According to PBE, orthorhombic Sr₂Pt₂Cd in Immm has a volume of 25 Å^3/atom. Experiment gives it a volume of 24.86 Å³/atom (293 K, diffraction).
According to PBE, Cs2Ba2Au7Sn2 in R-3m has a volume of 32 Å^3/atom.
At the r²SCAN+rVV10 level, orthorhombic thallium(III) oxyfluoride (TlOF) in Pmmn shows a volume of 14 Å^3/atom.
At the r²SCAN level, Ca2(PF6)2ClF in P-1 shows a volume of 13 Å^3/atom.
At the r²SCAN level, tetragonal TbW₂Si₂C in P4/mmm shows a volume of 16 Å^3/atom.
At the r²SCAN level, NdRhIn5 in P4/mmm shows a volume of 23 Å^3/atom.
At the LDA level, orthorhombic ZrTiGeSi₃ in Pmma shows a volume of 15 Å^3/atom.
According to r²SCAN, monoclinic Na₂PbHg₃Cl₁₂ in C2/m has a volume of 29 Å^3/atom.